DFT results

[DFT (r2SCAN)] stannite Cu2HgSnTe4, uniaxial strain ∥ [001]: -2.4%: cell parameter a = 6.319 Å, cell length c = 12.07 Å, mass density = 6.593 g/cm³, avg. NN distance rNN = 2.641 Å, min. Sn–1NN distance = 2.804 Å, maximum first-shell Sn–neighbour separation r_max = 2.804 Å; vs measured: unstrained Cu2HgSnTe4 (stannite, I-42m): density = 6.76 g/cm³ (300 K, X-ray); unstrained Cu2HgSnTe4 (I-42m): a = 6.19 Å
[B1WC] Ag2 Ge1 S1 Te2 in Cmc2_1: calculated minimum direct band gap = 0.859 eV, median energy of optical transitions = 3.685 eV
[MACE-MPA-0 (machine-learned potential)] Fe2 Mg1 Mn1 N1 in P4/mmm: lowest Γ-point phonon frequency excluding acoustic modes (imaginary reported as negative) = 110.7 1/cm
[PET-OMAD-S (machine-learned potential)] Fe2 Ta3 Zr2 in C2/m, (001) biaxial strain, ε = -1.2%: E(ε) − E(0) = 2.648 meV per atom, direction-averaged in-plane stress σip (positive for tension) = -2.115 GPa
[hybrid DFT (HSE06)] Sn3PbO8 in Pm, +2% biaxial strain in the (001) plane, other dimensions held: calculated minimum direct band gap = 1.773 eV, median energy of optical transitions = 8.438 eV
[BEEF-vdW] rocksalt LaSb in Fm-3m: volume per atom = 35.6 Å³/atom; vs measured: volume = 33.93 Å³/atom (diffraction)
[DFT (r2SCAN)] Hf1 O4 Si1 in I4_1/amd, uniaxial strain ∥ [001]: -1%: volume per atom = 10.6 Å³/atom; vs measured: unstrained Hf1 O4 Si1 (I41/amd): volume = 10.73 Å³/atom (diffraction)
[evGW0@r²SCAN] SnI3 in R-3: calculated bandgap = 3.87 eV